{"formula": "monoclinic lithium beryllium aluminum nitride (LiBe4AlN4)", "sg": "P2/c, no. 13", "xc": "HSE", "calculated minimum direct band gap [eV]": 5.74}
{"formula": "HgHfSe2", "sg": "R-3m", "xc": "HSE", "calculated minimum direct band gap [eV]": 0.79}
{"formula": "rhombohedral rubidium molybdenum chloride (Rb3Mo2Cl9)", "sg": "R3m, no. 160", "xc": "r²SCAN+U+rVV10", "calculated minimum direct band gap [eV]": 3.54}
{"formula": "monoclinic lithium nickel oxide (Li3Ni2O5)", "sg": "C2/m, no. 12", "xc": "r²SCAN", "calculated minimum direct band gap [eV]": 0.79}
{"formula": "TlYS2", "sg": "R-3m", "xc": "HSEsol", "calculated minimum direct band gap [eV]": 3.12, "mass per unit volume [g/cm³]": 5.87, "signed distance to the hull of all other phases (positive above) [meV per atom]": -26}
{"formula": "orthorhombic cesium gold antimonide (Cs3Au3Sb2)", "sg": "Cmcm, no. 63", "xc": "HSE", "calculated minimum direct band gap [eV]": 1.72}
{"formula": "tetragonal sodium metavanadate", "sg": "I41, no. 80", "xc": "r²SCAN+U", "calculated minimum direct band gap [eV]": 2.84, "experiment": "NaVO3 (C2/c): band gap 3.1 eV (powder, 295 K, diffuse reflectance)"}
{"formula": "Mn2(CO3)F2", "sg": "C2", "xc": "HSE", "calculated minimum direct band gap [eV]": 4.76}
{"formula": "monoclinic silver bismuth selenide", "sg": "P21/m, no. 11", "xc": "HSE", "calculated minimum direct band gap [eV]": 1.15}
{"formula": "orthorhombic bismuth oxide", "sg": "Pnma, no. 62", "xc": "HSE", "calculated minimum direct band gap [eV]": 2.80, "experiment": "Bi2O3 (β, tetragonal, P-421c): band gap 2.58 eV"}
{"formula": "Ba2SnAs2S6", "sg": "P-3", "xc": "HSE", "calculated minimum direct band gap [eV]": 2.35}
{"formula": "monoclinic Li2V2O5(SO4)", "sg": "Cm, no. 8", "case": "without spin polarization", "xc": "r²SCAN+U", "calculated minimum direct band gap [eV]": 1.99}
{"formula": "rhombohedral beryllium carbonate", "sg": "R-3c, no. 167", "xc": "HSE", "calculated minimum direct band gap [eV]": 6.88, "mass per unit volume [g/cm³]": 3.22}
{"formula": "monoclinic chromium(II) fluoride", "sg": "P21/c, no. 14", "xc": "r²SCAN", "calculated minimum direct band gap [eV]": 1.54}
{"formula": "elpasolite cesium sodium lanthanum bromide", "sg": "Fm-3m, no. 225", "xc": "r²SCAN+rVV10", "calculated minimum direct band gap [eV]": 4.60}
{"formula": "rhombohedral cadmium palladium fluoride (CdPdF6)", "sg": "R-3, no. 148", "xc": "HSE", "calculated minimum direct band gap [eV]": 4.13}
{"formula": "CrV2I6", "sg": "C2/m", "xc": "r²SCAN+U+rVV10", "calculated minimum direct band gap [eV]": 0.69}
{"formula": "orthorhombic lithium tantalum sulfide (Li3TaS4)", "sg": "Pmn21, no. 31", "xc": "HSE", "calculated minimum direct band gap [eV]": 2.82}
{"formula": "TlLuOS", "sg": "R-3m", "xc": "r²SCAN+rVV10", "calculated minimum direct band gap [eV]": 2.68}
{"formula": "orthorhombic lithium copper arsenide (Li5CuAs2)", "sg": "Pmma, no. 51", "xc": "HSE", "calculated minimum direct band gap [eV]": 1.45}
{"formula": "monoclinic cesium sodium titanium fluoride (Cs2NaTiF6)", "sg": "C2/m, no. 12", "xc": "r²SCAN+U", "calculated minimum direct band gap [eV]": 1.98}
{"formula": "trigonal mercury scandium bromide (HgScBr3)", "sg": "P-3, no. 147", "xc": "HSE", "calculated minimum direct band gap [eV]": 0.68}
{"formula": "Cs2BiInCl6", "sg": "Fm-3m", "xc": "HSE", "calculated minimum direct band gap [eV]": 1.60}
{"formula": "trigonal lanthanum titanium osmium oxide (LaTiOsO6)", "sg": "P312, no. 149", "xc": "r²SCAN", "calculated minimum direct band gap [eV]": 1.60}
{"formula": "triclinic BaSbSe2F", "sg": "P-1, no. 2", "xc": "HSE", "calculated minimum direct band gap [eV]": 2.11}
{"formula": "monoclinic Rb9Cr2P4H5", "sg": "C2/m, no. 12", "xc": "r²SCAN+rVV10", "calculated minimum direct band gap [eV]": 0.44}
{"formula": "trigonal zirconium nitride iodide", "sg": "P-3m1, no. 164", "xc": "HSE", "calculated minimum direct band gap [eV]": 2.74}
{"formula": "trigonal lithium tetrafluoroborate", "sg": "P31, no. 144", "xc": "HSE", "calculated minimum direct band gap [eV]": 10.35}
{"formula": "CsRbCuSb", "sg": "Ama2", "xc": "HSE", "calculated minimum direct band gap [eV]": 1.89}
{"formula": "rhombohedral barium orthoborate", "sg": "R-3c, no. 167", "xc": "HSE", "calculated minimum direct band gap [eV]": 6.08}
{"formula": "monoclinic rubidium barium lanthanum telluride (RbBa2LaTe4)", "sg": "P21/m, no. 11", "xc": "HSE", "calculated minimum direct band gap [eV]": 1.45}
{"formula": "tetragonal RbLu2OF5", "sg": "I-4m2, no. 119", "xc": "HSE", "calculated minimum direct band gap [eV]": 6.67}